DFT results

At the DFT-PBEsol level, In2GaAlN4 in I-4 (+3% biaxial strain in (001), no Poisson relaxation) (remark: doubtful) shows a mean electronic dielectric constant ε_∞ of 7.725 and a mean long-wavelength refractive index of 2.780.
According to DFT-r2SCAN, KTaS3 in R3c (remark: doubtful) has a mean electronic dielectric constant ε_∞ of 9.060 and a mean long-wavelength refractive index of 3.010.
According to DFT-PBEsol, lanthanum arsenate (LaAsO4) in I41/amd (at 16 GPa) has a mean electronic dielectric constant ε_∞ of 3.794, a mean long-wavelength refractive index of 1.948 and an optical anisotropy Δn (n_e − n_o) of 0.068.
According to DFT-r2SCAN, TiSiC2 in P3m1 (-3% uniaxial deformation along [0001]) has a mean electronic dielectric constant ε_∞ of 11.19 and a mean long-wavelength refractive index of 3.345.
According to DFT-PBE, HgSe in P3221 (remark: doubtful) has a mean electronic dielectric constant ε_∞ of 8.918 and a mean long-wavelength refractive index of 2.986. Experiment gives HgSe (F-43m) an electronic permittivity of 12.2 and a refractive index of 3.46 (at 589 nm).
At the DFT-PBEsol level, ordered GaP0.5As0.5 in Pmn21 (+1% biaxial strain parallel to (001)) (remark: doubtful) shows a mean electronic dielectric constant ε_∞ of 12.25 and a mean long-wavelength refractive index of 3.501.
At the DFT (LDA) level, NaTaSO2 in P4/mmm (remark: doubtful) shows a mean electronic dielectric constant ε_∞ of 8.926 and a mean long-wavelength refractive index of 2.988.
According to DFT-PBEsol, SnGe2Si3N8 in C2/m (+2.4% uniaxial strain along [100]) (remark: doubtful) has a mean electronic dielectric constant ε_∞ of 6.378.
According to PBE+D3(BJ), silver chloride (AgCl) in P63mc (remark: doubtful) has a mean electronic dielectric constant ε_∞ of 4.010 and a mean long-wavelength refractive index of 2.003. Experiment gives AgCl (Fm-3m) an electronic permittivity of 4 (table mostly at 300 K). Experiment gives AgCl (face centered cubic, Fm-3m) a refractive index of 1.98 (at 10000 nm).
According to PBE+D3(BJ), CuBiPCl in P3m1 (remark: doubtful) has a mean electronic dielectric constant ε_∞ of 18.17 and a mean long-wavelength refractive index of 4.263.
At the PBE+D3(BJ) level, layered hexagonal aluminum nitride in P63/mmc (P63/mmc before relaxation) shows a mean electronic dielectric constant ε_∞ of 4.635. Experimentally, AlN (P63mc) has an electronic permittivity of 4.6.
According to DFT-r2SCAN, wurtzite gallium nitride (+1% uniaxial deformation along [11-20]) has a mean electronic dielectric constant ε_∞ of 5.446 and a mean long-wavelength refractive index of 2.334. In the lab, unstrained GaN (P63mc) shows an electronic permittivity of 5.35. In the lab, unstrained GaN (wurtzite, P63mc) shows a refractive index of 2.6 (at 360 nm, near band-gap wavelength).
According to DFT-PBEsol, rock-salt LiCl in Fm-3m has a mean electronic dielectric constant ε_∞ of 3.073, a mean long-wavelength refractive index of 1.753 and an optical anisotropy Δn (n_e − n_o) of 0.000. Measurements on LiCl (Fm-3m) find an electronic permittivity of 2.78 and a refractive index of 1.662 (at 589.3 nm, immersion method).
According to DFT-PBEsol, Na3CaYSe4 in P-43m has a mean electronic dielectric constant ε_∞ of 4.385, a mean long-wavelength refractive index of 2.094 and an optical anisotropy Δn (n_e − n_o) of 0.000.
According to DFT (LDA), lithium hydroxide (LiOH) in R3m (-4.5% uniaxial deformation along [0001]) has a mean electronic dielectric constant ε_∞ of 2.650.
At the DFT-PBEsol level, GaInO3 in R3c (on the lattice of ScInO3) (remark: doubtful) shows a mean electronic dielectric constant ε_∞ of 5.423.
According to DFT-PBEsol, ordered In0.75Al0.25N in P3m1 (in the Ga3AlN4 lattice) (remark: doubtful) has a mean electronic dielectric constant ε_∞ of 6.907 and a mean long-wavelength refractive index of 2.628.
At the PBEsol+D3(BJ) level, strontium chloride (SrCl2) in Pnnm shows a mean electronic dielectric constant ε_∞ of 2.655 and a mean long-wavelength refractive index of 1.629. When SrCl2 (Fm-3m) is measured, the refractive index is 1.65 (at 589 nm). When SrCl2 (fluorite, Fm-3m) is measured, the electronic permittivity is 2.72.
According to PBE+D3(BJ), rock-salt zinc oxide in Fm-3m has a mean electronic dielectric constant ε_∞ of 5.402. Experiment gives ZnO (P63mc) an electronic permittivity of 3.7.
At the DFT-PBEsol level, CdZnTe2 in P3m1 (remark: doubtful) shows a mean electronic dielectric constant ε_∞ of 9.002 and a mean long-wavelength refractive index of 3.000.
According to DFT-PBEsol, VCoSi in F-43m (-1% biaxial strain parallel to (001)) (remark: doubtful) has a mean electronic dielectric constant ε_∞ of 27.92 and a mean long-wavelength refractive index of 5.284.
According to PBE+D3(BJ), InF3 in R-3c has a mean electronic dielectric constant ε_∞ of 2.249, a mean long-wavelength refractive index of 1.500 and an optical anisotropy Δn (n_e − n_o) of 0.010. In experiments on it, the refractive index is 1.453 (at 589 nm).
According to DFT-PBE, Mg4S2SeTe in P3m1 (-1.5% biaxial strain parallel to (0001)) (remark: doubtful) has a mean electronic dielectric constant ε_∞ of 4.684 and a mean long-wavelength refractive index of 2.164.
At the DFT (LDA) level, cubic perovskite strontium titanate shows a mean electronic dielectric constant ε_∞ of 6.391. In experiments on SrTiO3 (Pm-3m), the electronic permittivity is 5.2 (perovskite).